Computed values

Al5P2As3 (I-4m2), at 2 GPa / r²SCAN / calculated Eg (direct): 1.847 eV
TaCoNi2 (Pmmn) / SevenNet-l3i5 (machine-learned potential) / ΔHf: -0.35 eV/atom
AgBiS (P1) / PET-OMat-S (machine-learned potential) / cell volume per atom: 27.9 Å³ per atom
TaAu5 (P4/mmm), +1.5% axial strain in the [100] direction / optB88-vdW / cell volume per atom: 18.0 Å³ per atom
TaNbNi3 (P4mm) / OFR2 / near-Fermi-level density of states (DOS, window half-width ≈ 0.2 eV): 0.559 states/eV per atom
PoSe3 (Im-3m) / MS0 / near-Fermi-level density of states (DOS, window half-width ≈ 0.2 eV): 0.555 states/eV per atom / average band velocity magnitude at EF: 13.15 10⁵ m/s
B2 MgLa / optB88-vdW / calculated electronic band gap: 0.00 eV [experimental value: band gap = 0 eV (a metal, no gap)]
NaBaVF6 (P312) / TASK / maximum spin magnetic moment on a single atom: 1.969 μB
ZrPt2S6 (C2/m) / B3PW91 / calculated Eg (direct): 2.296 eV
FePt6Ni (P4/mmm) / EAM (force field) / compression modulus: 270 GPa
Ta2PdS6 (C2/m) / r²SCAN+D3(BJ) / cell volume per atom: 19.4 Å³ per atom [experimental value: volume = 19.25 Å³/atom (diffraction)]
VPt3 (P6_3/mmc), ferromagnetic order / WC (remark: doubtful: it includes the strain energy of another functional's geometry) / ΔHf: -0.46 eV/atom [experimental value: VPt3 (I4/mmm): formation enthalpy = -110 kJ/mol (direct synthesis calorimetry at 1473 K)]
Cd2Sn2STe3 (P4mm) / r²SCAN / cell volume per atom: 29.3 Å³ per atom
CaTiIrAl (F-43m) / LDA / min. optical phonon freq. at Γ (imag. as negative): 158.9 1/cm
RbLiIrCl6 (P-31c) / GGA-PBEsol / ΔHf: -1.15 eV/atom
Sr2NbIrO6 (Fm-3m) / DD-r²SCANH / calculated Eg (direct): 3.064 eV